| crystal | symmetry | system | method | remark | ΔHf [eV atom⁻¹] | measured |
|---|---|---|---|---|---|---|
| ordered Sn0.75Ge0.25O2 | P2/m | - | MACE-MPA-0 (machine-learned potential) | - | -1.78 | - |
| TaLaSr2O6 | P4/mmm | - | DFT (r2SCAN) | - | -3.03 | - |
| Zn2Pb2STe3 | Pm | - | DFT-PBE | doubtful: it includes the strain energy of another functional's geometry | -0.38 | - |
| Zr2HfNb2N5 | R3m | - | WC | - | -1.86 | - |
| ScNaSi2O6 pyroxene | - | - | MACE-MPA-0 (machine-learned potential) | - | -3.06 | - |
| Pt2Zr2Te3Se5 | - | ultrathin sheet | DFT-PBEsol | doubtful: it includes the strain energy of another functional's geometry | -0.65 | - |
| ordered Sc0.6In0.4N | I4/mmm | - | DFT-PBEsol | - | -1.18 | - |
| VMoS4 | P-6m2 | - | DFT (LDA) | doubtful: it includes the strain energy of another functional's geometry | -1.07 | - |
| KYZr2O6 | Amm2 | - | MACE-MPA-0+D3(BJ) (machine-learned potential) | - | -3.29 | - |
| Sc2LiNaSe4 | P4/mmm | - | DFT (LDA) | doubtful: it includes the strain energy of another functional's geometry | -1.45 | - |
| Ta2SrBaO6 | P4/mmm | - | DFT-PBE | - | -2.88 | - |
| WVSi4 | Cmmm | - | DFT (r2SCAN) | - | -0.35 | - |
| B2NSb | R3m | - | PET-MAD-S 1.6 (machine-learned potential) | - | 0.74 | - |
| FeCu | P-6m2 | - | SevenNet-0 (machine-learned potential) | - | 0.12 | FeCu (alloy, Fm-3m): formation enthalpy 0.1347 eV/atom (DSC heat of decomposition into Fe and Cu) |
| Cu2InGaO4 | P-3m1 | - | DFT (r2SCAN) | - | -1.36 | - |
| TaLaPb2O6 | C2/m | - | DFT (LDA) | doubtful: it includes the strain energy of another functional's geometry | -2.58 | - |
| ordered InP0.375As0.625 | P2 | - | MACE-MPA-0+D3(BJ) (machine-learned potential) | - | -0.18 | - |
| Ti3C2Ge | P63/mmc | - | DFT-PBE | doubtful: it includes the strain energy of another functional's geometry | -0.88 | - |
| Ga2AlSb3 | Cm | Cm order | SCAN | doubtful: it includes the strain energy of another functional's geometry | -0.17 | - |
| PbBi2Ba | P4/mmm | - | PET-OMat-S (machine-learned potential) | - | -0.41 | - |
| ReWCr2Zr2 | C2/m | - | DFT-PBEsol | - | -0.17 | - |
| Ge9Si | R3m | - | DFT (LDA) | - | 0.01 | - |
| NiTi3Si4 | Pm | - | DFT-PBE | doubtful: it includes the strain energy of another functional's geometry | -0.54 | - |
| AlN | P-6m2 | - | MACE-MPA-0 (machine-learned potential) | - | -0.71 | AlN (P63mc): formation enthalpy -318 kJ/mol (298.15 K) |
| CuZnAlAs2 | Pmmm | - | DFT-PBE | - | 0.15 | - |
| Al8Co4Dy | I4/mmm | - | DFT-PBE | - | -0.51 | - |
| Ni3Co2Si10 | R-3m | - | DFT (r2SCAN) | doubtful: it includes the strain energy of another functional's geometry | -0.42 | - |
| ZrGeO4 | I-4m2 | - | MACE-MPA-0+D3(BJ) (machine-learned potential) | - | -2.59 | - |
| NbLiO3 | C2/m | - | DFT (r2SCAN) | doubtful: it includes the strain energy of another functional's geometry | -2.80 | NbLiO3 (rhombohedral, R3c): formation enthalpy -1342 kJ/mol (powder, 298 K, oxide melt solution calorimetry with thermochemical cycle) |
| Ga3In3Sb2As4 | Pm | - | MACE-MPA-0 (machine-learned potential) | - | -0.20 | - |
| NiNbSi | F-43m | - | rev-vdW-DF2 | doubtful: it includes the strain energy of another functional's geometry | -0.35 | - |
| PbCs2S3 | Cmcm | - | DFT-PBEsol | - | -0.75 | - |